DFT results

## MoCr22C6 (space group Fm-3m, no. 225)
r²SCAN results
cell volume per atom: 10.6 Å^3/atom

## NaAlP (space group P-3m1, no. 164)
r²SCAN results
cell volume per atom: 24.7 Å^3/atom

## γ-VH2, treated as non-magnetic
r²SCAN results
cell volume per atom: 6.1 Å^3/atom
expt.: VH2 (Fm-3m): volume = 6.49 Å³/atom (diffraction)

## K2Pb2Se3 (space group C2/c, no. 15)
r2SCAN+rVV10 results
cell volume per atom: 33.0 Å^3/atom

## GaGeAs (space group Imm2)
r2SCAN+rVV10 results
cell volume per atom: 22.6 Å^3/atom

## 4H-BaRuO3 (space group P63/mmc)
r²SCAN results
cell volume per atom: 13.7 Å^3/atom
expt.: BaRuO3 (R-3m): volume = 13.78 Å³/atom (diffraction)

## Ba2CoH6 (space group Fm-3m, no. 225)
r²SCAN results
cell volume per atom: 13.5 Å^3/atom

## Fe3Pd4 (space group I4/mmm)
r²SCAN results
cell volume per atom: 13.9 Å^3/atom